MgDy (Pm-3m) / r2SCAN / density of states N(E) averaged over approximately E_F ± 0.2 eV: 2.881 states/eV per atom / average electron speed at the Fermi level: 1.402 10⁵ m/s / spin polarisation of the electronic states near the Fermi level: -65.05 % / largest atomic spin magnetic moment: 4.568 μ_B [lab value: ordered moment = 6 μB (powder, for Dy, neutron diffraction)]
Pb2NCl (R-3m, no. 166), pressure: 2 GPa / PBEsol / calculated bandgap energy: 0.0 eV
Ta3Ga2 (P4/mbm, no. 127), +2% biaxial strain in (110), no Poisson relaxation / PBE / average nearest-neighbor distance: 2.606 angstrom / shortest Ta–neighbor distance in the first coordination shell: 2.643 angstrom / d_max from Ta to its first coordination shell: 2.795 angstrom
KLaZr2O6 (P4/mmm) / PBEsol (remark: without LO-TO splitting) / highest optical phonon frequency at Γ: 756 cm⁻¹
Sn2HfZrO6 (P4/mmm, no. 123) / LAK / volume per atom: 14 A^3/atom
tungsten disulfide (WS2), 2D sheet / PBE / ionisation energy: 5.6 eV
Cu2HgSiTe4 (Ama2, no. 40) / PBE0 / calculated bandgap energy: 1.5 eV
Lu2CoRu5B4 (Cmmm), +2% biaxial strain in the (010) plane, other dimensions held / PBEsol / calculated bandgap energy: 0.0 eV
rocksalt indium nitride / PBE / polycrystalline longitudinal elastic wave velocity v_l: 5.896 km/s / v_t (polycrystal): 3.390 km/s / elastic Debye temperature θ_D: 477.1 K [lab value: InN (P63mc): Debye temperature = 660 K (calorimetric, fit over narrow temperature range, heat capacity Debye fit)]
KBiO2 (R-3m), at 5 GPa / WC / calculated smallest valence-to-conduction band gap at the same k-point: 1.642 eV
scheelite-type lead tungstate / HSE06@PBE / calculated smallest valence-to-conduction band gap at the same k-point: 4.600 eV [lab value: optical gap = 4.3 eV (exciton peak from polarized reflectivity)]
SmHfSi (I4/mmm, no. 139) / MACE-MPA-0 (machine-learned potential) / bulk elastic modulus: 75 GPa
Nb2Se5 (I4/mmm, no. 139), pressure: 2 GPa / r2SCAN / volume per atom: 38 A^3/atom
tetragonal barium titanate (P4mm, no. 99), under biaxial strain of +1.5% in the (001) plane / PBEsol / strain energy per atom: 5.760 meV/atom / mean in-plane stress σ_∥ (positive = tensile): 4.641 GPa
Ga2PSb (P-4m2, no. 115), under biaxial strain of +1.5% in the (001) plane / PBEsol / unit-cell parameter a: 4.137 angstrom / c-axis length: 5.715 angstrom / density: 4.960 g/cc / average nearest-neighbor distance: 2.474 angstrom / shortest Sb–neighbor distance in the first coordination shell: 2.603 angstrom / d_max from Sb to its first coordination shell: 2.603 angstrom
Pd3Ni (C2/c, no. 15) / PBEsol / total magnetic moment per atom: 0.5 Bohr magnetons per atom
SiSn (Fm-3m, no. 225) / PBE+SOC (remark: doubtful: the k-mesh, or the interpolation on it, may be too coarse) / density of states N(E) averaged over approximately E_F ± 0.2 eV: 0.507 states/eV per atom / average electron speed at the Fermi level: 12.95 10⁵ m/s
ilmenite-type manganese metagermanate, uniaxially strained by -3.6% along [0001], zero transverse strain / PBEsol / calculated bandgap energy: 1.0 eV
cubic cobalt(II,III) oxide / PET-MAD-S 1.6 (machine-learned potential) / volume per atom: 9 A^3/atom [lab value: volume = 9.43 Å³/atom (296 K, diffraction)]
InAlN2 (P3m1, no. 156), uniaxial strain ∥ [0001]: +3% / HSE06@PBE / calculated smallest valence-to-conduction band gap at the same k-point: 1.067 eV [lab value: Al0.5In0.5N (alloy, wurtzite, P63mc): optical gap = 2.56 eV (film, sputtered on sapphire, degenerate n-type 10^20-10^21 cm-3, Burstein-Moss shifted)]
CaAl2ZrO6 (R32) / PBEsol / volume per atom: 10 A^3/atom
Sn3Ge3Si4 (Imm2), -0.75% uniaxial strain along [010] / GFN1-xTB (tight binding) / volume per atom: 26 A^3/atom
HfZr2SnO8 (I-42m, no. 121) / TASK / electron effective mass: 0.93 m_0
TiCrN2 (P4/mmm, no. 123) / PBEsol / volume per atom: 9 A^3/atom
Mg2LiNi3In2 (P-4m2, no. 115) / PBEsol (remark: doubtful: the cell isn't fully relaxed) / volume per atom: 15 A^3/atom
Al4PAsSb2 (Cm, no. 8) / PET-OMAD-S (machine-learned potential) / VRH shear modulus G: 32.63 GPa / modulus of elasticity (Hill average): 83.15 GPa / VRH Poisson's ratio: 0.274 / Vickers hardness predicted by an empirical model: 4.928 GPa / polycrystalline longitudinal elastic wave velocity v_l: 5.261 km/s / v_t (polycrystal): 2.936 km/s
TiFePt2Ni4 (Pmmm), on the lattice of MnFePt2Ni4 / PBEsol / density of states N(E) averaged over approximately E_F ± 0.2 eV: 0.568 states/eV per atom / spin polarisation of the electronic states near the Fermi level: -39.80 % / largest atomic spin magnetic moment: 3.118 μ_B
In3GaP4 (R3m, no. 160), uniaxial strain ∥ [0001]: +1.5% / GFN1-xTB (tight binding) / volume per atom: 25 A^3/atom
MgZr2O5 (Cmcm, no. 63) / LAK (remark: doubtful: it includes the strain energy of another functional's geometry) / formation energy: -3.6 eV atom⁻¹
LaCuNCl (R3m) / PBE+D3 / calculated smallest valence-to-conduction band gap at the same k-point: 2.330 eV
Zn2SSe (P-4m2, no. 115) / PBE0@PBE / calculated smallest valence-to-conduction band gap at the same k-point: 3.256 eV
CoPt3Cu2 (P3m1, no. 156), under biaxial strain of -4.5% in the (11-20) plane / PET-OMat-S (machine-learned potential) / volume per atom: 13 A^3/atom